1. TiZrBa2O6 in Amm2, -2% biaxial strain parallel to (100): PET-MAD-S 1.6+D3(BJ) (machine-learned potential) mean atomic volume 13.5 Å^3/atom
2. Ge3Si in P-3m1, +1.6% uniaxial deformation along [0001]: Tersoff (force field) mean atomic volume 22.2 Å^3/atom
3. MoPAs in Cm: GGA-PBEsol mean atomic volume 15.5 Å^3/atom
4. delta2-molybdenum mononitride, +2.25% biaxial strain parallel to (0001): GGA-PBEsol mean atomic volume 10.1 Å^3/atom; vs experiment: unstrained MoN (P63mc): volume 10.01 Å³/atom (diffraction)
5. Zn5S3Se2 in R3m, at 2 GPa: Stillinger-Weber (force field) mean atomic volume 20.6 Å^3/atom
6. AlSc2Y2N5 in R3m: PET-OMat-S (machine-learned potential) mean atomic volume 12.2 Å^3/atom
7. Cu2AgGe in Pm: GGA-PBE mean atomic volume 14.7 Å^3/atom
8. SnMg4SiO8 in F-43m, -1.6% biaxial strain parallel to (001): GGA-PBEsol mean atomic volume 10.2 Å^3/atom
9. BaNa2S2 in P-3m1: r²SCAN+D3(BJ) mean atomic volume 26.7 Å^3/atom
10. Sn4SSe3 in Pmmm: GGA-PBEsol mean atomic volume 25.7 Å^3/atom
11. Pb7SeTe6 in C2/m, +0.8% biaxial strain parallel to (001): GGA-PBEsol mean atomic volume 33.0 Å^3/atom
12. NiIrGeSi in Pmc21, +1.2% uniaxial deformation along [001]: LDA mean atomic volume 13.5 Å^3/atom